First-principles data

compound  symmetry  system  functional  remark  result  expt.
monoclinic Hg$_4$SSe$_3$  Pm  -  PET-MAD-S 1.6 (machine-learned potential)  -  bulk modulus 48 GPa  -
orthorhombic yttrium lutetium indium fluoride YLuInF$_7$  Amm2  -  PBEsol  without LO-TO splitting  highest zone-center phonon 510 cm⁻¹  -
tetragonal gallium aluminum arsenide Ga$_2$AlAs$_3$  I$\bar{4}$m2  (001) biaxial strain, ε$_∥$ = +2%, ε$_⊥$ = 0  HSE06  -  calculated smallest direct gap 1.381 eV  -
WPd3  Fmmm  -  EAM (force field)  -  highest zone-centre vibration of the computed cell 194.6 cm⁻¹  -
orthorhombic LaGaO3  Pnma  -0.75% biaxial strain in the (001) plane  HSE06  -  calculated smallest direct gap 5.537 eV  unstrained LaGaO3 (Pnma): band gap = 4.4 eV
trigonal gallium aluminum arsenide GaAl$_2$As$_3$  P3m1  biaxial ε$_∥$ = +2%, (10$\bar{1}$0) plane  GFN1-xTB (tight binding)  -  volume 23.0 Å³ per atom  -
orthorhombic silver aluminum sulfide  Pna2$_1$  -  PBEsol  -  highest zone-centre vibration of the computed cell 451.7 cm⁻¹  -
tetragonal barium platinum copper nitride Ba$_2$PtCuN  P4/mmm  -  HSEsol  without LO-TO splitting  highest zone-center phonon 843 cm⁻¹  -